Computed values

cubic Y4RhAl in F-43m
functional: HSE06 hybrid DFT
DOS near EF (about ±0.4 eV): 0.604 states/eV per atom
shear modulus (VRH average): 32.05 GPa
Young's modulus (Voigt–Reuss–Hill average): 82.70 GPa
C11: 109.3 GPa
C12: 43.82 GPa
C44: 31.61 GPa

NiAs-type scandium monotelluride, tungsten dopant on a scandium site, 1 in every 24 substituted
functional: DFT (PBEsol)
substitutional energy: 4.45 eV

HfZr2C3 in P-3m1, (10-10) surface, 11.4 Å film
functional: r2SCAN meta-GGA
specific surface energy: 3.93 J/m^2

trigonal Y2Cu6Al in P-3m1
functional: BLYP
DOS near EF (about ±0.2 eV): 0.500 states/eV per atom

monoclinic K3NaAg2SbBi in Pm
functional: DFT (PBEsol)
me*: 0.23 mₑ

K2PtTe2 in C2/m, Sb substituting for Te, 1 in 14
functional: r2SCAN meta-GGA
substitutional energy: 1.27 eV

(110) cubic zinc telluride surface in F-43m, 8.6 Å thin film
functional: HSE06@PBE
computed minimum direct energy gap: 2.642 eV
expt.: bulk ZnTe (F-43m): band gap = 2.26 eV

wolframite-type gallium orthotantalate in P2/c, selenium dopant on an oxygen site (next to 1 Ga and 2 Ta), 1 in every 16 substituted
functional: DFT-LDA
computed largest eigenvalue gap in the neighborhood of the Fermi level: 1.757 eV
computed occupied-unoccupied gap: 1.757 eV
expt.: undoped GaTaO4 (P2/c): band gap = 4.61 eV (powder, diffuse reflectance)

tetragonal K2TaNbO6 in I4mm
functional: WC
ΔEf: -2.67 eV/atom

Ca4GeP in P4/mmm, Cd substituting for Ca, 1 in 16
functional: HSE06 hybrid DFT
remark: doubtful: it includes the strain energy of another functional's geometry
substitutional energy: 1.09 eV

monoclinic KTeOF3 in P2_1, indium dopant on a tellurium site, doped with 25% indium
functional: DFT-LDA
total magnetization of the cell: 1 Bohr magnetons
largest local spin magnetic moment μ_spin: 0.726 Bohr magnetons

monoclinic LaIrO4 in P2_1/c, rhodium dopant on an iridium site, 1 in every 4 substituted
functional: DFT (PBEsol)
remark: doubtful
substitutional energy: 0.17 eV

trigonal InGa7TeSe7 in P3m1, neutral indium antisite on the gallium site (site 4 of 7), 48-atom simulation cell, with respect to the elemental phases
functional: DFT-LDA
remark: doubtful: it includes the strain energy of another functional's geometry
E_f: 0.00 eV

HfPtSe2Te2 in Cm, sheet, 2 layers
functional: r²SCAN+D3(BJ)-ATM
remark: doubtful
ionization energy: 5.06 eV

Nb2Mo2CN3 in P2/m, (110) surface, 12.7 Å film
functional: PET-MAD-S 1.6 (machine-learned potential)
specific surface energy: 2.07 J/m^2

monoclinic MoRu7Co2 in Cm, neutral vacancy on the cobalt sublattice (site 1 of 2), 30 atoms per supercell
functional: HSE06 hybrid DFT
DOS near EF (about ±0.4 eV): 0.773 states/eV per atom

trigonal Mo2Ru3Ni in P3m1
functional: PET-OMat-S (machine-learned potential)
ΔEf: 0.09 eV/atom

monoclinic Sr2PtZn in P2_1/m
functional: DFT (PBEsol)
atomic volume: 27.5 Å3/atom

orthorhombic barium trisulfide in P2_12_12, lanthanum dopant on a barium site (10-fold site), 1 in every 8 substituted
functional: DFT-LDA
remark: doubtful
total magnetization of the cell: 0.002 Bohr magnetons
largest local spin magnetic moment μ_spin: 0.000 Bohr magnetons

hexagonal Co12CuPd3 in P-6m2
functional: EAM (force field)
Debye characteristic temperature from elastic data: 354.6 K

EuCrO3, slab model of the (001) surface, approximately 8 Å thick, with Se on the outermost O sites
functional: HSE06 hybrid DFT
DOS near EF (about ±0.2 eV): 0.265 states/eV per atom
spin polarisation in the vicinity of the Fermi level: 100 %
largest local spin magnetic moment μ_spin: 6.277 Bohr magnetons

SrPd2Sb2 in P4/nmm, (100) surface, 6.9 Å film
functional: r²SCAN+SOC
remark: doubtful: it includes the strain energy of another functional's geometry
specific surface energy: 0.77 J/m^2

CaMg3Zn in P21/m, (010) surface, 4.3 Å film
functional: HISS
remark: doubtful
DOS near EF (about ±0.2 eV): 0.606 states/eV per atom

PdAu2Zn6 in C2/m
functional: r2SCAN meta-GGA
atomic volume: 14.7 Å3/atom